DFT results

DFT (r2SCAN) gives Li₄OI₂ (space group I4/mmm) (remark: doubtful) a harmonic mean of the directional hole effective masses of 1.636 m_e.
hybrid DFT (HSE06) predicts that Ga₃AlPAs₃ (space group Amm2) (-0.75% (001) biaxial strain) (remark: without LO-TO splitting) has a highest optical phonon frequency at Γ of 387 1/cm.
DFT (r2SCAN) predicts that VRuGe (space group P-6m2) (same cell size and shape as NbRuGe) has an electronic density of states near the Fermi level (within about 0.2 eV) of 0.748 states/eV per atom, a mean Fermi speed of 3.893 10⁵ m/s, an isotropically averaged Drude plasma energy of 4.689 eV, an ab-plane unscreened plasma frequency of 4.077 eV, a c-axis Drude plasma frequency of 5.721 eV and a product of resistivity and electron mean free path, averaged over directions of 10.07 10⁻¹⁶ Ω m².
r2SCAN+D3(BJ) predicts that Hg2AsI2 (space group P-1) has a maximum first-shell I–neighbour separation r_max of 2.757 angstrom.
DD-PBE0 predicts that alpha-alane has a calculated band-gap energy of 3.95 eV. Measurements on AlH3 (R-3c) find an optical gap of 3.72 eV (powder, UV-vis diffuse reflectance absorption edge).
MS2 predicts that half-Heusler ZrPtSn has an atomic volume of 21.2 Å3/atom.
r2SCAN+SOC gives titanium mononitride (TiN) (space group P-6m2) an electronic density of states near the Fermi level (within about 0.2 eV) of 0.457 states/eV per atom, a maximum site-projected spin moment of 0.613 Bohr magnetons and a maximum absolute m_orb over all atomic sites of 0.009 Bohr magnetons.
HISS gives Ti₂CuAl₃ (space group Cmmm) (same cell size and shape as Ti₂PtAl₃) a calculated band-gap energy of 0.00 eV.
DFT (PBEsol) gives ordered Hf₀.₂₅Zr₀.₇₅Pt₂ (space group Immm) an atomic volume of 17.0 Å3/atom.
TPSS predicts that ZnPbTe₂ (space group P-4m2) has an atomic volume of 37.5 Å3/atom.
DFT (PBEsol) predicts that Ga4Bi2AsSb (space group P3m1) (remark: without LO-TO splitting) has a highest optical phonon frequency at Γ of 236 1/cm.
hybrid DFT (HSE06) predicts that A15 trichromium silicide (remark: without LO-TO splitting) has a highest optical phonon frequency at Γ of 440 1/cm.
PET-MAD-S 1.6 (machine-learned potential) predicts that K₂AgLiTeSe (space group I2₁2₁2₁) has a bulk modulus K of 25 GPa.
PBEsol+D3(BJ) predicts that Na₃Li₃TePo₂ (space group Imm2) (uniaxial strain ε = +2.25% along [001]) has an atomic volume of 27.6 Å3/atom.
B1WC gives La2O3 (space group Pnma) a calculated band-gap energy of 3.72 eV. In experiments on La2O3 (hexagonal, P-3m1), the band gap is 5.8 eV.
hybrid DFT (HSE06) gives ScCu₂Au₂Sn (space group Imm2) a calculated band-gap energy of 0.00 eV.
DFT (LDA) gives GaAsSe₄ (space group P-42c) (remark: doubtful: it relaxed to a cell whose proportions differ from the given one's by over 8%) an atomic volume of 27.6 Å3/atom.
hybrid DFT (HSE06) predicts that MgPb₂SnSe₂S₂ (space group P2/m) (remark: doubtful: the cell and its end members may not have kept one structure) has an enthalpy of mixing ΔH_mix from the P2/m end members MgPb₂SnS₄ and MgPb₂SnSe₄ of 18.46 meV/atom.
LAK predicts that SnPtTe4 (space group P2/m) has an electronic density of states near the Fermi level (within about 0.2 eV) of 0.403 states/eV per atom.
HSEsol predicts that Zn₄As₂IBr (space group I-4) has a calculated band-gap energy of 2.05 eV.
DFT (PBEsol) gives ordered ScTe₀.₅S₀.₅ (space group P6₃/mmc) an atomic volume of 20.2 Å3/atom.
HSE03+SOC gives MgLaY (space group Cmcm) a calculated band-gap energy of 0.00 eV.
DFT (PBEsol) predicts that LiInSnTe3Se (space group P1) has a polycrystalline transverse sound velocity of 1.524 km/s and a θ_D^el of 159.4 K.
r2SCAN+SOC predicts that Si2CGe (space group P-4m2) (-1.5% uniaxial strain along [100], other dimensions held) has an electronic density of states near the Fermi level (within about 0.2 eV) of 0.054 states/eV per atom.
hybrid DFT (HSE06) gives LiMgPtP (space group F-43m) (remark: without LO-TO splitting) a highest optical phonon frequency at Γ of 361 1/cm.
DFT (r2SCAN) predicts that Mg₂CdZnS₄ (space group Amm2) has a harmonic mean of the directional hole effective masses of 0.637 m_e.
r2SCAN+D3(BJ) predicts that SbS₂ (space group P2₁) (same cell size and shape as AsS₂) has a mean nearest-neighbour distance of 2.316 angstrom and an average nearest-neighbor distance at the 3-coordinate Sb site of 2.553 angstrom.
DFT (r2SCAN) predicts that CsRbAu₂F₈ (space group Imm2) (remark: doubtful: the cell and its end members may not have kept one structure) has an enthalpy of mixing ΔH_mix from the Immm end members CsAuF₄ and RbAuF₄ of 3.511 meV/atom.
DFT (PBEsol) gives Mg₂CuGaS₄ (space group I-42m) a harmonic mean of the directional hole effective masses of 0.792 m_e, a Voigt–Reuss–Hill shear modulus of 24.04 GPa, a polycrystalline Young's modulus (Hill) of 64.75 GPa, an elastic stiffness coefficient c11 of 87.65 GPa and an elastic stiffness coefficient c12 of 61.90 GPa.
hybrid DFT (HSE06) predicts that ZrAuIn (space group F-43m) has a calculated minimum vertical band gap of 0.886 eV.
DFT (r2SCAN) predicts that caesium dichloroiodide (CsICl₂) (space group R-3m) has a static dielectric constant κ of 7.7.
MACE-MPA-0 (machine-learned potential) predicts that Pb₃SnTi₂O₉ (space group P4mm) has an atomic volume of 14.6 Å3/atom.